Calculated properties

Within PET-OMat-S+D3(BJ) (machine-learned potential), ordered GeTe$_{0.5}$S$_{1.5}$ (C2) (+1% [010] uniaxial strain) is found to have a volume of 25.9 Å³ per atom. Co$_{2}$NiAl$_{4}$ (R$\bar{3}$m) was studied in hybrid DFT (HSE06), where its volume equals 12.6 Å³ per atom. W$_{3}$Au (Pm$\bar{3}$n) was studied in DFT (r2SCAN), where its volume equals 16.0 Å³ per atom. Sc$_{2}$NiGa (P4/mmm) was studied in DFT (r2SCAN), where its volume equals 17.2 Å³ per atom. SbSe2 (C2/m) (+3% biaxial strain in the (001) plane) was studied in HSE06+D3, where its volume equals 29.7 Å³ per atom. Cd$_{2}$SnSe$_{3}$ (P$\bar{3}$m1) was studied in DFT-PBEsol, where its volume equals 23.7 Å³ per atom. Within DFT (r2SCAN), TiCo2NiSi5 (P3m1) is found to have a volume of 13.2 Å³ per atom. TaW$_{2}$Mo$_{5}$ (P4$_{2}$/mmc) was studied in EAM (force field), where its volume equals 16.0 Å³ per atom. AuAg$_{4}$CuSn$_{4}$ (Pm) was studied in MACE-MPA-0 (machine-learned potential), where its volume equals 22.0 Å³ per atom. ScP (Pm-3m) was studied in WC, where its volume equals 17.0 Å³ per atom. Experiment gives ScP (Fm-3m) a volume of 18.74 Å³/atom (diffraction). ZrNbCu2Sn4 (Cm) was studied in DFT (r2SCAN), where its volume equals 19.3 Å³ per atom. Within DFT (r2SCAN), AgRu$_{2}$Al$_{3}$In (Amm2) is found to have a volume of 15.5 Å³ per atom. Eu$_{2}$CN$_{2}$Cl$_{2}$ (C2/m) was studied in DFT-PBEsol, where its volume equals 19.4 Å³ per atom. Experiment gives it a volume of 20.79 Å³/atom (diffraction). Within DFT-PBEsol, SrWF$_{6}$ (Fm$\bar{3}$m) is found to have a volume of 20.6 Å³ per atom. borazine (BNH$_{2}$) (under 0.5 GPa) was studied in PET-MAD-S 1.6+D3(BJ) (machine-learned potential), where its volume equals 9.0 Å³ per atom. As measured, BNH2 (P43212) at ambient pressure has a volume of 10.14 Å³/atom (diffraction). Within DFT-PBEsol, ordered GeS$_{0.5}$Se$_{0.25}$Te$_{0.25}$ (P4/mmm) is found to have a volume of 21.5 Å³ per atom.